DFT results

## zinc-blende gallium mononitride (110) surface (space group F-43m, cubic), film thickness 4.8 Å
PBE0@PBE results
calculated lowest direct bandgap: 3.526 eV
measured: bulk GaN (zincblende, F-43m): band gap = 3.28 eV (0 K)

## β-pentalithium aluminate (010) surface, film thickness 6.4 Å
PBE0@PBE results
calculated lowest direct bandgap: 5.283 eV

## MoSSe (space group P63mc, hexagonal), freestanding sheet, number of layers: 3
HSE06@PBE results
calculated lowest direct bandgap: 1.072 eV

## LiYS2 (11-20) surface (space group R-3m, rhombohedral), film thickness 3.9 Å
HSE06@PBE results
calculated lowest direct bandgap: 4.278 eV

## GaTe (space group R3m), sheet, 3 layers
HSE06@PBE results
calculated lowest direct bandgap: 1.577 eV
measured: GaTe (P63/mmc): smallest direct gap = 1.45 eV (film, optical transmission)

## CuGaO2 (space group Pna21), (100) surface, 13.3 Å film
BLYP results
calculated lowest direct bandgap: 0.388 eV
measured: bulk CuGaO2 (Pna21): band gap = 1.47 eV (powder, diffuse reflectance absorption edge)

## B1 aluminium nitride (001) surface, film thickness 4.0 Å
GLLB-SC results
calculated lowest direct bandgap: 5.764 eV
measured: AlN (F-43m): smallest direct gap = 5.93 eV (film, spectroscopic ellipsometry)

## MgZnO2 (100) surface (space group Pmn21, orthorhombic), film thickness 8.3 Å
PBE+D3 results
calculated lowest direct bandgap: 2.108 eV
measured: MgZnO2 (alloy, P63mc): band gap = 4.5 eV (film)

## Mg2SSe (11-20) surface (space group R-3m, rhombohedral), film thickness 5.6 Å
HSE06@PBE results
calculated lowest direct bandgap: 1.351 eV

## WMoS4 (space group Cm), sheet, 2 layers
DFT-LDA results
calculated lowest direct bandgap: 1.663 eV
measured: bulk Mo0.5W0.5S2 (alloy, 2H, P63/mmc): smallest direct gap = 1.94 eV (80 K, reflectance spectroscopy)

## Cs2AuCuO2 (010) surface (space group C2/m, monoclinic), film thickness 8.7 Å
DFT (PBEsol) results
calculated lowest direct bandgap: 0.859 eV

## Li2ClF (space group P4/mmm, tetragonal)
HSE06+D3(BJ) results
calculated lowest direct bandgap: 8.084 eV

## Ge2ScSbTe5 (010) surface (space group Cm, monoclinic), film thickness 11.9 Å
HSE06 hybrid DFT results
calculated lowest direct bandgap: 1.198 eV

## CaF2 (calcium difluoride), (010) thin film, ≈8-Å-thick layer
DFT (PBE) results
calculated lowest direct bandgap: 5.679 eV

## wurtzite zinc monoxide (10-10) surface, film thickness 5.7 Å
HSE06@PBE results
calculated lowest direct bandgap: 2.957 eV
measured: bulk ZnO (wurtzite, P63mc): band gap = 3.2 eV

## brucite H2MgO2 (space group P-3m1, trigonal), freestanding sheet, number of layers: 2
HSE06@PBE results
calculated lowest direct bandgap: 5.022 eV